Formula  Space group  Case  Functional  Remark  Calculated band-gap energy [eV]  experiment
GeO2  I41/amd  on the lattice of TiO2  WC  -  1.2  unstrained GeO2 (rutile, P42/mnm): band gap 4.68 eV
GaSBr  Pmmn  -3.6% uniaxial strain along [010]  PBE+D3(BJ)  -  1.3  -
Cs2RbYF6  Fm-3m  -  RPBE  -  6.5  -
O$_8$SiTiZr$_2$  #65  -  DFT-PBE  -  1.6  -
AlGa$_3$P$_4$  #215  +1.2% biaxial strain parallel to (001)  HSE06@PBE  -  2.1  -
ZnZrCSe  P3m1  -  HSE06@PBE  -  1.2  -
PtRu$_3$  #44  +2.25% biaxial strain parallel to (001)  DFT-PBEsol  -  0.0  -
GePb$_3$Si$_6$  #160  -  DFT-PBEsol  -  0.0  -
CuMnSeTe  #8  -  DFT-PBE  -  0.0  -
RuSe$_2$  #205  -  GW (G0W0 from PBE)  doubtful: the gap is so narrow that the bands may be crossed or inverted  0.0  optical gap 1.0 eV (pyrite, polycrystal)
MgHgBr4  P-4m2  -  GW (G0W0 from LDA)  -  3.4  -
Mo$_2$Ta  #164  -  DFT-PBEsol  -  0.0  -
ScAlO3  P4/mbm  -  DFT-HSE06  -  3.8  -
GaIn$_2$N$_3$  #8  uniaxial strain ε = +1.2% along [001]  DFT-PBE  doubtful: the gap is so narrow that the bands may be crossed or inverted  0.0  -
GeO$_8$Zr$_3$  #25  using the HfZr$_3$O$_8$ cell parameters  DFT-PBEsol  -  1.8  -
Cu3Se2  Cmm2  -2.4% biaxial strain in the (001) plane  DFT-PBEsol  -  0.0  -
Rb2PtF6  P-3m1  -  vdW-DF-C09  -  2.5  -
FeAl  Pm-3m  -  PW91  -  0.0  band gap 0 eV (metallic, no gap)
cubic BiK$_3$  #225  uniaxial strain ε = -1% along [110]  GLLB-SC  -  1.8  -
NbO$_2$  #141  (001)-plane biaxial strain: +3%, cell clamped out of plane  DFT-PBEsol  -  0.0  unstrained NbO2 (I41/a): band gap 0.88 eV
Ag$_2$Al$_3$Cu$_3$  #12  -  LAK  -  0.0  -
GeO$_6$Si$_2$  #21  uniaxial strain ε = +1.6% along [100]  PBEsol+D3  -  4.4  -
AlLuO$_3$  #194  (10-10)-plane biaxial strain: -1.5%, cell clamped out of plane  HSE06@PBE  -  5.7  -
Al$_7$As$_2$N$_2$P$_3$  #44  uniaxial strain ε = +2% along [001]  DFT (LDA)  doubtful: the gap is so narrow that the bands may be crossed or inverted  0.1  -
HfO$_9$Pb$_3$Ti$_2$  #65  -  DFT-PBEsol  -  2.0  -
Cl$_3$CsSr  #8  -  DFT-PBEsol  -  5.0  -
AgAlSTe  #25  -  DFT (LDA)  -  0.0  -
HgNi$_2$Sn  #183  -  DFT-PBEsol  -  0.0  -
ZrTi3S8  Cmmm  -  r2SCAN+rVV10  doubtful: so small a gap may close between the k-points  0.1  -
GaLuO$_3$  #194  -3.6% [1-100] uniaxial strain, lateral dimensions fixed  DFT-PBEsol  doubtful  2.8  -
InGaAl3As5  R3m  +1.5% biaxial strain in the (0001) plane  HSEsol  -  0.9  -
PtS$_5$SeSn$_2$  #156  -  DFT-HSE06  -  1.3  -